DFT results

| Crystal | Space group | Case | Functional | Remark | Result | expt. |
|---|---|---|---|---|---|---|
| EuIrGe2 | R-3m, No. 166 | - | optB86b-vdW+U | - | near-Fermi-level density of states (DOS, window half-width ≈ 0.2 eV) 0.569 states/eV per atom; mean Fermi speed 4.187 10⁵ m/s; spin polarisation near the Fermi level 7.13 %; highest spin moment of any atom 6.696 μ_B | - |
| SrNbNO2 | I4cm | - | PBEsol+DMFT | - | largest screened d-shell local moment in the paramagnetic phase 0.000 μ_B; largest instantaneous d-shell magnetic moment 1.455 μ_B | - |
| M'-YTaO4 | P2/c, No. 13 | (100) plane strained biaxially by +2%, remaining dimensions unchanged | TASK | - | calculated E_gap 5.2 eV | YTaO4 (P2/c): optical gap = 5.1 eV (at an unstated temperature, from absorption and luminescence, on a powder) |
| Cu2ZnGeS3Te | Cm | +3% shear strain between [001] and [010] | r2SCAN meta-GGA | without LO-TO splitting | maximum zone-center phonon frequency (no LO-TO splitting) 351 cm^-1 | - |
| RhSn2 | I4/mcm, No. 140 | (110) biaxial strain, ε = +3% | r2SCAN meta-GGA | without LO-TO splitting | maximum zone-center phonon frequency (no LO-TO splitting) 201 cm^-1 | - |
| SnGe | P-3m1, No. 164 | under 2 GPa pressure | r2SCAN meta-GGA | - | ΔV/V -3.644 % | - |
| Sc4PdNi2Cu | R-3m, No. 166 | (10-10) biaxial strain, ε = +0.5% | HSE06 hybrid DFT | - | calculated E_gap 0.0 eV | - |
| Hf2PTe2 | R-3m, No. 166 | cell parameters taken from Hf2PSe2 | rVV10 | - | lowest q = 0 optical phonon frequency ν_opt (minus sign if imaginary) 79.96 cm^-1 | - |
| Nb3Ru4Cu | I4/mmm, No. 139 | - | DFT (PBEsol) | - | V/N 15 Å³ per atom | - |
| Fe8B3C | P422, No. 89 | - | r2SCAN meta-GGA | - | lowest q = 0 optical phonon frequency ν_opt (minus sign if imaginary) -249.7 cm^-1 | - |
| Ga8P4As3Sb | P3m1, No. 156 | cell parameters taken from In8P4As3Sb | r2SCAN meta-GGA | without LO-TO splitting | maximum zone-center phonon frequency (no LO-TO splitting) 290 cm^-1 | - |
| Mg2Cd3ZnTe6 | C222, No. 21 | - | r2SCAN meta-GGA | - | V/N 34 Å³ per atom | - |
| Cs2GeP2 | Ibam, No. 72 | - | MS-PBEl | - | calculated minimum direct band gap 2.048 eV | - |
| Ta3N | P-6m2, No. 187 | - | WC | - | near-Fermi-level density of states (DOS, window half-width ≈ 0.2 eV) 0.740 states/eV per atom; mean Fermi speed 3.849 10⁵ m/s | - |
| BaLuO6I | P312 | - | DFT (PBEsol) | without LO-TO splitting | maximum zone-center phonon frequency (no LO-TO splitting) 668 cm^-1 | - |
| Zr3SnO8 | P-43m, No. 215 | - | HSE12s+SOC | - | lowest q = 0 optical phonon frequency ν_opt (minus sign if imaginary) 125.7 cm^-1 | - |